Calculated properties

Crystal & Symmetry & System & Theory & Remark & Result & lab value \\
\hline
trigonal MoSSe & P-3m1 & P at the Se position, 1 in every 8 substituted & rev-vdW-DF2 & - & calculated widest gap near the Fermi level 0.423 eV; calculated gap between filled and empty levels 0.000 eV & MoSSe (P3m1): band gap 1.96 eV (film, 1 layer, 13 K, scanning tunnelling spectroscopy) \\
monoclinic GeSi$_2$N$_4$ & P2$_1$/m & Al at the Si position (site 2 of 2), 1 in every 8 substituted & PBEsol & doubtful: the moment doesn't fit the electron count, so bands are partly filled on this k-mesh & calculated widest gap near the Fermi level 3.451 eV; calculated gap between filled and empty levels 0.000 eV & - \\
vacancy-ordered double perovskite Cs$_2$PtI$_6$ & - & - & r2SCANh & - & calculated widest gap near the Fermi level 1.138 eV; calculated gap between filled and empty levels 1.138 eV & optical gap 1.3 eV (powder, UV-vis-NIR with integrating sphere) \\
2H-CuAlO$_2$ & - & neutral Cu-on-Al antisite, supercell of 32 atoms & PBEsol & doubtful: the moment doesn't fit the electron count, so bands are partly filled on this k-mesh & calculated widest gap near the Fermi level 1.443 eV; calculated gap between filled and empty levels 0.000 eV & - \\
wurtzite AlN & - & O at the N position, 1 in every 18 substituted & r2SCAN & - & calculated widest gap near the Fermi level 4.297 eV; calculated gap between filled and empty levels 0.000 eV & undoped AlN (wurtzite, P63mc): band gap 6.1 eV (0 K) \\
monoclinic Zn$_5$SSe$_4$ & Cm & neutral Se monovacancy (site 1 of 4), supercell of 30 atoms & HSE06@PBE & - & calculated widest gap near the Fermi level 2.001 eV; calculated gap between filled and empty levels 2.001 eV & ZnS0.2Se0.8 (P63mc): band gap 2.84 eV (nanostructure, UV-vis absorption edge) \\
triclinic Bi$_4$V$_4$O$_{15}$Cl & P1 & - & PBE0 & doubtful & calculated widest gap near the Fermi level 3.305 eV & - \\
monoclinic La$_3$Al$_3$N$_2$O$_6$ & Cm & neutral Al monovacancy (4-fold site), supercell of 28 atoms & HSEsol & doubtful & calculated widest gap near the Fermi level 1.143 eV & - \\
trigonal GaAlAs$_2$ & P3m1 & at a (0001) biaxial strain of +2.4% & HSE06 & - & calculated widest gap near the Fermi level 1.317 eV; calculated gap between filled and empty levels 1.317 eV & - \\
trirutile CoTa$_2$O$_6$ & - & neutral O monovacancy (site 1 of 2), supercell of 36 atoms & PBEsol & doubtful & calculated widest gap near the Fermi level 0.424 eV & undoped CoTa2O6 (trirutile, P42/mnm): band gap 3.22 eV (powder, UV-Vis diffuse reflectance) \\
Al4P3Sb & Amm2 & - & HSE06 & - & calculated widest gap near the Fermi level 1.024 eV; calculated gap between filled and empty levels 1.024 eV & - \\
rhombohedral InAlP$_2$ & R3m & - & HSEsol & - & calculated widest gap near the Fermi level 1.783 eV; calculated gap between filled and empty levels 1.783 eV & In0.5Al0.5P (zincblende random alloy, F-43m): smallest direct gap 2.6 eV (film, low-temperature optical absorption) \\
orthorhombic W$_3$MoS$_8$ & Pmm2 & - & PW91 & - & calculated widest gap near the Fermi level 0.794 eV; calculated gap between filled and empty levels 0.794 eV & Mo0.25W0.75S2 (alloy, P63/mmc): optical gap 1.9 eV (1 layer, reflectance contrast at room temperature) \\
monoclinic GeSiO$_4$ & P2$_1$ & - & PBE & - & calculated widest gap near the Fermi level 4.211 eV; calculated gap between filled and empty levels 4.211 eV & - \\
MgZnO2 & R3m & neutral O vacancy (next to 3 Mg and 1 Zn), 28-atom cell & PBE+D3(BJ) & - & calculated widest gap near the Fermi level 1.900 eV; calculated gap between filled and empty levels 1.900 eV & Mg0.5Zn0.5O (alloy): band gap 4.5 eV (film) \\
tetragonal SrZnNF & P4/nmm & La at the Sr position, 12.5% La doping & PBE & - & calculated widest gap near the Fermi level 1.460 eV; calculated gap between filled and empty levels 0.000 eV & - \\
rhombohedral AlBN$_2$ & R3m & Ge at the Al position, 1 in every 7 substituted & r2SCAN & - & calculated widest gap near the Fermi level 3.575 eV; calculated gap between filled and empty levels 0.000 eV & - \\
trigonal Cd$_6$S$_5$Se & P3m1 & neutral Cd monovacancy (site 6 of 6), supercell of 36 atoms & PBE & - & calculated widest gap near the Fermi level 0.992 eV; calculated gap between filled and empty levels 0.000 eV & - \\
tetragonal Cs$_4$LiFeBr$_8$ & P4/mmm & - & PBEsol & doubtful: the moment doesn't fit the electron count, so bands are partly filled on this k-mesh & calculated widest gap near the Fermi level 0.538 eV; calculated gap between filled and empty levels 0.000 eV & - \\
orthorhombic Hf$_3$N$_2$O$_3$ & Cmcm & Nb at the Hf position (next to 2 N and 4 O), 1 in every 12 substituted & PBEsol & - & calculated widest gap near the Fermi level 2.585 eV; calculated gap between filled and empty levels 0.000 eV & - \\
cubic La2O3 & Ia-3 & neutral La vacancy (site 2 of 2), 40-atom cell & PBEsol & - & calculated widest gap near the Fermi level 3.618 eV; calculated gap between filled and empty levels 0.000 eV & La2O3 (C-form, Ia-3): optical gap 5.6 eV (film, onset of strong absorption, UV absorption edge) \\
monoclinic In$_3$Ga$_2$P$_4$As & Cm & - & HSE06@PBE & - & calculated widest gap near the Fermi level 1.210 eV; calculated gap between filled and empty levels 1.210 eV & - \\
tetragonal Zn$_4$GeSiO$_8$ & I-4 & neutral Cu interstitial defect, supercell of 28 atoms & PBE & - & calculated widest gap near the Fermi level 1.272 eV; calculated gap between filled and empty levels 0.000 eV & - \\
GeSn5N8 & F-43m & neutral N vacancy (next to 4 Sn), 28-atom cell & LAK & doubtful: the moment doesn't fit the electron count, so bands are partly filled on this k-mesh & calculated widest gap near the Fermi level 0.572 eV; calculated gap between filled and empty levels 0.000 eV & - \\